With mBEEF, we obtain for triclinic intermetallic TiNbMoAl2 [P-1] a DOS near E_F (about ±0.2 eV) of 0.704 states/eV per atom.

With TM, we obtain for Ti3TaAl2N2 [P-3m1] (P-3m1 order with 0% unlike pairs) (remark: doubtful: it includes the strain energy of another functional's geometry) a total energy with respect to the P3m1-ordered phase of 8.651 meV/atom.

With r2SCAN+D3(BJ), we obtain for rhombohedral ErOF [R-3m] a mean atomic volume of 13 Å3/atom.

With r2SCAN, we obtain for cubic intermetallic SrMnIn3 [Pm-3m] a mean atomic volume of 27 Å3/atom.

With r2SCAN, we obtain for cubic intermetallic CrSn [P2_13] (remark: not the ground state) a calculated band gap of 0.0 eV.

Calculations on hexagonal calcium palladium silicide CaPd3Si2 [P6/mmm] with RPA@r2SCAN yield an E_form of -0.7 eV/atom.

With PBEsol, we obtain for tetragonal lead aluminum tantalum oxide Pb2AlTaO6 [P4/mmm] (lattice fixed to that of Pb2FeTaO6) a photon energy at which the absorption coefficient reaches 10 μm⁻¹ of 3.243 eV, a R(589 nm) of 23.05 %, a real part of the complex refractive index at 589 nm of 2.846, an imaginary refractive index (589 nm) of 0.002, a real part of the complex refractive index at 193 nm of 1.854 and an imaginary refractive index (193 nm) of 1.995.

Calculations on orthorhombic intermetallic TiWMoCo [Imm2] with SCAN+rVV10 yield a calculated band gap of 0.0 eV.

Calculations on tetragonal intermetallic Hf5Mn4Fe [P4/mmm] with r2SCAN (remark: doubtful) yield a lowest zone-centre optic mode frequency (negative when imaginary) of 39.99 cm-1.

With r2SCAN, we obtain for rhombohedral lithium uranium oxide LiUO3 [R-3c] (remark: doubtful) a lowest zone-centre optic mode frequency (negative when imaginary) of -55.20 cm-1.

Calculations on orthorhombic intermetallic Mn3Ir4Ga [Pmmm] with PBEsol (remark: doubtful) yield a distance from gallium to the furthest atom in its first coordination sphere of 2.768 Å.

With LDA, we obtain for orthorhombic KAsTe3 [Immm] a mean atomic volume of 33 Å3/atom.

Calculations on hexagonal lead selenide PbSe [P6_3mc] with BEEF-vdW (remark: doubtful: it relaxed to a cell whose proportions differ from the given one's by over 8%) yield a calculated band gap of 0.3 eV. As measured, PbSe (Fm-3m) has a band gap of 0.26 eV (295 K, optical absorption edge).

Calculations on trigonal SrPbH2O2ClBr [P3m1] (uniaxially strained by +1.6% along [11-20]) with r2SCAN yield an electron effective mass of 0.51 m_e.

Calculations on Co4Pt5In [P4/mmm] with HSE06 yield a DOS near E_F (about ±0.2 eV) of 0.314 states/eV per atom, a spin polarisation of the electronic states near the Fermi level of -29.12 % and a highest spin magnetic moment among all atomic sites of 2.408 Bohr magnetons.

With PBEsol, we obtain for trigonal HgCdSeTe [P3m1] (uniaxially strained by +2.4% along [1-100]) a mean atomic volume of 32 Å3/atom.

Calculations on orthorhombic SnSe [Pnma] with r2SCANh yield a calculated band gap of 1.3 eV. Experiment gives it a band gap of 0.9 eV (approximate).

Calculations on Sn2Pb3S2Se3 [R3m] with HSE06 yield a calculated band gap of 0.3 eV.

With PBEsol0, we obtain for SiSb4Se7 [P-3m1] (remark: doubtful) a calculated smallest valence-to-conduction band gap at the same k-point of 0.773 eV.

With HSE06, we obtain for orthorhombic intermetallic Ti3Pb [Cmcm] a DOS near E_F (about ±0.2 eV) of 0.658 states/eV per atom.

With optB86b-vdW, we obtain for orthorhombic intermetallic NbMo2Pt2Al4 [C222] (external pressure of 4 GPa) a DOS near E_F (about ±0.2 eV) of 0.780 states/eV per atom.

With LDA, we obtain for rhombohedral intermetallic Ag2Zn3In3 [R32] a mean atomic volume of 18 Å3/atom.

Calculations on tetragonal intermetallic Ti2PdRh5 [I4/mmm] with r2SCAN yield a mean atomic volume of 14 Å3/atom.

With DD-r2SCANH, we obtain for tetragonal Pb2B2SiO7 [P-42_1m] a calculated band gap of 4.9 eV.